When rock-salt SrSe [Fm-3m] (+2% biaxial strain in the (001) plane) is calculated with GLLB-SC, the calculated band gap Eg is 4.38 eV. Experimentally, unstrained SrSe (Fm-3m) has a band gap of 3.81 eV (single crystal, optical spectra). When a 2D sheet of Sn2ZrS6 is calculated with HSE06@PBE, the calculated band gap Eg is 1.90 eV. We ran DFT-PBE on hexagonal InAg [P-6m2, No. 187] (+4.5% (0001) biaxial strain) and found that its calculated band gap Eg is 0.00 eV. When 2H-SiC [P63mc, No. 186] (starting prototype: wurtzite) is calculated with DFT-PBE, the calculated band gap Eg is 2.31 eV. In experiments on it, the band gap is 3.2 eV (2H). We ran GW (G₀W₀@PBE) on zinc-blende GaAs [F-43m, No. 216] and found that its calculated band gap Eg is 1.32 eV. In the lab, GaAs (F-43m) shows a band gap of 1.42 eV (sphalerite, 298 K). We ran DFT-PBEsol on cubic AlYO3 [Pm-3m, No. 221] (keeping the LaAlO3 lattice) and found that its calculated band gap Eg is 2.74 eV. We ran HSE06@PBE on orthorhombic NbBiPb2O6 [Amm2, No. 38] (-1% (010) biaxial strain) and found that its calculated band gap Eg is 2.67 eV. We ran DFT-PBE on HfZr2TiN4 [Imm2] and found that its calculated band gap Eg is 0.00 eV. When α-SeBr (under an applied pressure of 8 GPa) is calculated with GW (G₀W₀@PBE), the calculated band gap Eg is 0.78 eV. We ran vdW-DF-C09 on tetragonal SnGeO2 [I4mm, No. 107] and found that its calculated band gap Eg is 0.47 eV. We ran DFT (LDA) on Sn3Ge7 [R3m] (+2.25% biaxial strain in the (0001) plane) and found that its calculated band gap Eg is 0.00 eV. We ran DFT-HSE06 on hexagonal Ge3Si [P-6m2, No. 187] and found that its calculated band gap Eg is 0.74 eV.